crystal	symmetry	case	expt.	functional	remark	cell volume per atom [A^3/atom]
trigonal LiZrSe2	No. 164	+0.75% uniaxial strain along [0001]	-	PBEsol	-	19.5
rhombohedral NiO	No. 166	-	NiO (Fm-3m): volume = 9.11 Å³/atom (diffraction)	HISS	-	9.0
monoclinic Cs4Au2HCl	No. 10	-	-	PET-OMat-S (machine-learned potential)	-	45.4
rhombohedral PbTl2Se2O8	No. 166	-	-	LDA	-	15.3
Fr2CsScF6	I4/m	-	-	r2SCAN	-	22.6
tetragonal CoTeO	No. 129	-	-	HSE12s	doubtful	19.2
tetragonal MgHfZrIn3	No. 139	-	-	r2SCAN	-	21.9
tetragonal ScTaAg8	No. 83	-	-	r2SCAN	-	17.4
trigonal TiSi2O6	No. 162	-	-	PBEsol	-	8.6
3R-MoSe2	-	+1.2% biaxial strain in the (0001) plane	-	GFN1-xTB (tight binding)	doubtful: it relaxed to a cell whose proportions differ from the given one's by over 8%	20.6
Ta	Im-3m	-0.5% biaxial strain in the (111) plane	unstrained Ta (Im-3m): volume = 18.01 Å³/atom (diffraction)	optB86b-vdW	-	17.9
cubic Ba2AlAsO6	No. 225	-	-	PBEsol	-	11.7